{"formula": "Ru3Si", "sg": "Fm-3m", "xc": "LAK", "V/N [A^3/atom]": 14}
{"formula": "BiAg2AsO6", "sg": "C2", "xc": "SevenNet-0 (machine-learned potential)", "V/N [A^3/atom]": 15}
{"formula": "ZnMg3Te4", "sg": "P-43m", "xc": "PET-OMat-S+D3(BJ) (machine-learned potential)", "V/N [A^3/atom]": 32}
{"formula": "Sc2Ge", "sg": "P-3m1", "xc": "optPBE-vdW", "V/N [A^3/atom]": 25}
{"formula": "BaIn2H2", "sg": "P-3m1", "xc": "GGA-PBEsol", "V/N [A^3/atom]": 20}
{"formula": "WMnAl", "sg": "I4mm", "xc": "TM", "V/N [A^3/atom]": 13}
{"formula": "Zr2GaC", "sg": "R-3m", "xc": "r²SCAN", "V/N [A^3/atom]": 17}
{"formula": "Cd2Sn2As2BiSb", "sg": "C2", "xc": "r2SCAN+SOC", "V/N [A^3/atom]": 32}
{"formula": "V3S2Se3Te", "sg": "Cm", "xc": "rVV10", "V/N [A^3/atom]": 21}
{"formula": "Zn3Be3Se5Te", "sg": "P3m1", "xc": "r²SCAN", "V/N [A^3/atom]": 21}
{"formula": "brownmillerite In2Sr2O5", "sg": "Ima2", "case": "+1.6% uniaxial strain along [100]", "xc": "r²SCAN", "V/N [A^3/atom]": 16, "expt.": "unstrained In2Sr2O5 (Ima2): volume 15.46 Å³/atom (diffraction)"}
{"formula": "Ga4PAs3", "sg": "R3m", "xc": "r²SCAN", "V/N [A^3/atom]": 22}